Computed values

[DFT-r2SCAN] W in Im-3m: isotropic modulus of rigidity = 162 GPa, orientation-averaged Young's modulus = 417 GPa, isotropic transverse contraction ratio = 0.284, C11 = 557 GPa, C12 = 204 GPa, C13 = 204 GPa [measured: shear modulus 157 GPa (polycrystal, 298 K, typical value, isotropic), Young's modulus 400 GPa (wire), Poisson's ratio 0.28 (polycrystal, 295 K), C11 522.39 GPa (cubic, single crystal, 297 K), C12 198 GPa (bcc)]
[DFT-r2SCAN] In₂SrAs₂ in P6₃/mmc, No. 194: isotropic modulus of rigidity = 32.8 GPa, orientation-averaged Young's modulus = 80.9 GPa, isotropic transverse contraction ratio = 0.232, C11 = 96.1 GPa, C12 = 27.1 GPa, C13 = 27.9 GPa
[vdW-DF2] ilmenite FeTiO3 in R-3: isotropic modulus of rigidity = 58.5 GPa, orientation-averaged Young's modulus = 156 GPa, isotropic transverse contraction ratio = 0.333, C11 = 272 GPa, C12 = 134 GPa, C13 = 96.5 GPa
[revPBE] AlSrLiF₆ in P-31c, No. 163: isotropic modulus of rigidity = 27.6 GPa, orientation-averaged Young's modulus = 70.4 GPa, isotropic transverse contraction ratio = 0.274, C11 = 87.3 GPa, C12 = 30.5 GPa, C13 = 36.2 GPa [measured: Young's modulus 109 GPa (trigonal, 300 K)]
[r2SCAN+D3] CoF2 in P42/mnm (remark: D3 may have made this false): isotropic modulus of rigidity = 34.1 GPa, orientation-averaged Young's modulus = 93.6 GPa, isotropic transverse contraction ratio = 0.371, C11 = 131 GPa, C12 = 115 GPa, C13 = 99.4 GPa [measured: shear modulus 37.71 GPa (rutile, 298 K, Hill average from single-crystal elastic constants, ultrasonic pulse), Poisson's ratio 0.347 (rutile, 298 K, Hill average from single-crystal elastic constants, ultrasonic pulse)]
[BEEF-vdW] Fe₂P in P-62m, No. 189: isotropic modulus of rigidity = 99.0 GPa, orientation-averaged Young's modulus = 257 GPa, isotropic transverse contraction ratio = 0.300, C11 = 350 GPa, C12 = 147 GPa, C13 = 158 GPa
[optB88-vdW] HoPO4 in I41/amd: isotropic modulus of rigidity = 66.3 GPa, orientation-averaged Young's modulus = 174 GPa, isotropic transverse contraction ratio = 0.310, C11 = 288 GPa, C12 = 30.9 GPa, C13 = 99.8 GPa [measured: Young's modulus 170 GPa (polycrystal, 98% dense), Poisson's ratio 0.299 (polycrystal, 98% dense)]
[MS2] hexagonal CdSe: isotropic modulus of rigidity = 14.7 GPa, orientation-averaged Young's modulus = 40.2 GPa, isotropic transverse contraction ratio = 0.369, C11 = 72.0 GPa, C12 = 43.8 GPa, C13 = 36.9 GPa [measured: shear modulus 15.3 GPa, Young's modulus 50 GPa, Poisson's ratio 0.37, C11 74.9 GPa (single crystal, 298 K), C12 45.2 GPa (hexagonal, point group 6mm, single crystal), C13 39.4 GPa]
[DFT-PBE] matlockite-type BaClF in P4/nmm, No. 129: isotropic modulus of rigidity = 18.0 GPa, orientation-averaged Young's modulus = 47.1 GPa, isotropic transverse contraction ratio = 0.308, C11 = 67.8 GPa, C12 = 22.6 GPa, C13 = 32.2 GPa [measured: C11 71.9 GPa (sound velocities), C12 28.2 GPa (sound velocities), C13 31.9 GPa (sound velocities)]
[LAK] pyrite-type NiS2 in Pa-3: isotropic modulus of rigidity = 57.1 GPa, orientation-averaged Young's modulus = 138 GPa, isotropic transverse contraction ratio = 0.210, C11 = 152 GPa, C12 = 42.7 GPa, C13 = 42.7 GPa
[vdW-DF2] Lu₂O₃ in Ia-3, No. 206: isotropic modulus of rigidity = 67.5 GPa, orientation-averaged Young's modulus = 174 GPa, isotropic transverse contraction ratio = 0.292, C11 = 217 GPa, C12 = 101 GPa, C13 = 101 GPa [measured: shear modulus 69.31 GPa (Mn2O3 type, polycrystal, 293 K, 96% dense, resonance), Young's modulus 178 GPa (ceramic), Poisson's ratio 0.3 (ceramic)]
[DFT-r2SCAN] smithsonite (ZnCO₃) in R-3c, No. 167: isotropic modulus of rigidity = 58.0 GPa, orientation-averaged Young's modulus = 152 GPa, isotropic transverse contraction ratio = 0.313, C11 = 267 GPa, C12 = 119 GPa, C13 = 83.6 GPa